DFT results

At the DFT-PBE level, ReO3-type O3W (under uniaxial strain of -2% in the [110] direction) (remark: doubtful) shows a hole mass (harmonic mean over directions) of 1.721 m_e.

At the GFN1-xTB (tight binding) level, HfSe8W3 in P1 shows a bulk modulus of 42 GPa.

According to MACE-MPA-0 (machine-learned potential), ordered In0.5GaAl0.5S3 in R3 has an elastic constant C44 of 12.73 GPa, a Poisson's ratio (Hill average) of 0.378, a longitudinal speed of sound in a polycrystal of 5.144 km/s, a transverse speed of sound in a polycrystal of 2.279 km/s and an elastic Debye temperature of 284.8 K.

In experiments on CuGaO2 (rhombohedral delafossite, R-3m), the highest zone-centre phonon is 729 cm⁻¹ (Raman spectroscopy). According to PBE+D3(BJ), CuGaO2 in P4mm (remark: without LO-TO splitting) has a highest zone-center phonon frequency of 512 cm-1.

According to rVV10, MoNbS4 in P-6m2 (cell parameters taken from NbMoSe4) has a calculated band gap of 0.0 eV.

At the DFT-PBEsol level, CoGe2Ni3Si2 in Pm (+0.5% isotropic strain within the (001) plane) shows a longest distance from Ge to its first shell of neighbours of 2.763 Å and a strain normal to the (001) plane of -0.488 %.

According to optB88-vdW, PtReTe4 in P2/m has a net magnetic moment of 0.1 μB/atom.

According to PET-MAD-S 1.6+D3(BJ) (machine-learned potential), AuCl4Sc in C2/m (P = 1.5 GPa) (remark: without LO-TO splitting) has a highest zone-center phonon frequency of 329 cm-1.

At the HSE03 level, AlInO3 in R32 shows a calculated band gap of 4.0 eV.

According to DFT-PBE, ordered CoNiSi0.5Ge0.5 in P-6m2 (P = 6 GPa) has a change in volume of -2.779 %.

According to DFT-PBE, GaO3Sc in Pnma has a volume of 10 Å³/atom.

Measurements on GeO3Pb (Pm-3m) find a bulk modulus of 196 GPa (powder, Birch-Murnaghan fit to diamond-anvil-cell P-V data). According to DFT-PBE, cubic perovskite GeO3Pb has a bulk modulus of 161 GPa.